1. Zn<sub>5</sub>Cu<sub>4</sub> [I4/mmm]: DFT (PBEsol) calculated electronic band gap 0.0 eV
2. Rh<sub>2</sub>CuSi [Fm-3m]: DFT (PBEsol) mean atomic volume 12 Å^3/atom
3. Ca<sub>2</sub>Bi<sub>2</sub>O<sub>7</sub> [C2/m]: DFT (PBEsol) compression modulus 70 GPa
4. K2ScRuO6 [Amm2]: revTPSS average DOS within approximately ±0.2 eV of the Fermi level 0.397 states/eV per atom, electron spin polarization in an energy window around E<sub>F</sub> -41.98 %, maximum spin magnetic moment on a single atom 0.526 μ_B
5. Y2Pt2Au [Immm]: DFT (PBEsol) lowest Γ-point phonon frequency excluding acoustic modes (imaginary reported as negative) 63.18 cm⁻¹, λ<sub>ep</sub> 0.327, electronic mean free path at T = 300 K 8.667 nm
6. HfO<sub>2</sub> [Pca2<sub>1</sub>]: DFT (r2SCAN) (remark: without LO-TO splitting) highest Γ-point phonon frequency 742 cm⁻¹ [measured: HfO2 (P21/c): highest zone-centre phonon 773 cm⁻¹ (Raman scattering)]
7. Ga<sub>4</sub>PAsSb<sub>2</sub> [R3m], under 1.5 GPa pressure: DFT (PBEsol) average DOS within approximately ±0.2 eV of the Fermi level 0.034 states/eV per atom
8. TaNb<sub>2</sub>MoCo<sub>2</sub> [Fmm2]: hybrid DFT (HSE06) mean atomic volume 15 Å^3/atom
9. Cu<sub>2</sub>GaBS<sub>4</sub> [I-4]: hybrid DFT (HSE06) calculated min. direct gap 3.098 eV
10. Li<sub>2</sub>ScO<sub>2</sub>F [P-3m1]: DFT (PBEsol) calculated electronic band gap 4.1 eV
11. Sr2Ca2Bi2S [I4/mmm]: PET-OMat-S (machine-learned potential) mean atomic volume 35 Å^3/atom
12. Cd2MgZn3Se6 [P1]: r2SCAN+D3(BJ) enthalpy of formation -0.9 eV/atom
13. RbIF [I4/mmm], constrained to the CsIF lattice: hybrid DFT (HSE06) calculated electronic band gap 2.7 eV
14. Mn<sub>5</sub>Si [Cmmm], under 8 GPa pressure: DFT (PBEsol) (remark: without LO-TO splitting) highest Γ-point phonon frequency 412 cm⁻¹
15. BaAgSi [P6<sub>3</sub>/mmc]: DFT (r2SCAN) mass density 5.392 g cm⁻³, mean nearest-neighbour (NN) spacing 2.892 Å, lattice parameter a 4.432 Å, length of lattice vector c 9.897 Å, average nearest-neighbor distance at the 3-coordinate Ag site 2.559 Å
16. Rb<sub>4</sub>Pt<sub>2</sub>S<sub>2</sub>TeSe [Cm]: hybrid DFT (HSE06) (remark: doubtful) m<sub>e</sub>* 0.58 m0
17. NiAs-type AuSn, under uniaxial strain of +0.5% in the [0001] direction: GAM mean atomic volume 26 Å^3/atom [measured: unstrained AuSn (P63/mmc): volume 22.35 Å³/atom (diffraction)]
18. Mg2Cd3SeTe4 [R3m], +2.4% biaxial strain in the (10-10) plane, other dimensions held: PET-MAD-S 1.6 (machine-learned potential) lowest Γ-point phonon frequency excluding acoustic modes (imaginary reported as negative) 22.29 cm⁻¹
19. MnCoTe [F-43m]: hybrid DFT (HSE06) average DOS within approximately ±0.2 eV of the Fermi level 0.361 states/eV per atom, electron spin polarization in an energy window around E<sub>F</sub> 95.81 %, maximum spin magnetic moment on a single atom 4.282 μ_B
20. NaLi2BiBr6 [R-3], +1.5% biaxial strain in the (0001) plane: PBEsol+D3 strain-induced change in total energy 1.665 meV/atom, mean in-plane normal stress in the tension-positive convention 0.637 GPa
21. TiNbAlC [P-6m2]: hybrid DFT (HSE06) average DOS within approximately ±0.2 eV of the Fermi level 0.253 states/eV per atom
22. BaLaCuSe<sub>3</sub> [Cmcm]: DFT (r2SCAN) m<sub>e</sub>* 0.64 m0
23. CoPt<sub>2</sub>Cu [Pmmm]: SevenNet-0 (machine-learned potential) enthalpy of formation -0.1 eV/atom
24. TaTiFe<sub>4</sub> [F-43m]: GAM (remark: doubtful; without LO-TO splitting) highest Γ-point phonon frequency 419 cm⁻¹
25. Sc<sub>3</sub>Y<sub>2</sub>GaN<sub>6</sub> [P3m1]: PET-MAD-S 1.6 (machine-learned potential) lowest Γ-point phonon frequency excluding acoustic modes (imaginary reported as negative) 110.0 cm⁻¹
26. Zn<sub>3</sub>CdS<sub>4</sub> [P-43m]: DFT (PBEsol) frequency of the highest optical mode at Γ in the computed cell 318.8 cm⁻¹, E<sub>mix</sub> (ref. ZnS and CdS, both F-43m) 14.84 meV/atom
27. RbKCa<sub>2</sub>As<sub>2</sub> [P4mm], constrained to the RbKCa<sub>2</sub>P<sub>2</sub> lattice: hybrid DFT (HSE06) calculated min. direct gap 2.486 eV
28. Sc2RuPt [P4/mmm], +3% biaxial strain in the (100) plane: DFT (r2SCAN) calculated electronic band gap 0.0 eV
29. W<sub>2</sub>Mo<sub>3</sub> [I4/mmm]: N12 mean atomic volume 16 Å^3/atom
30. Ga<sub>3</sub>Al<sub>2</sub>N<sub>4</sub>P [Cm], under biaxial strain of -1% in the (010) plane: HISS mean atomic volume 12 Å^3/atom
31. Ca<sub>2</sub>MgZn<sub>3</sub> [R-3m]: hybrid DFT (HSE06) lowest Γ-point phonon frequency excluding acoustic modes (imaginary reported as negative) 78.20 cm⁻¹
32. HfZrC [P3m1]: r2SCAN+rVV10 in-plane ρλ product 12.90 10⁻¹⁶ Ω m², c-axis resistivity–mean free path product 31.30 10⁻¹⁶ Ω m²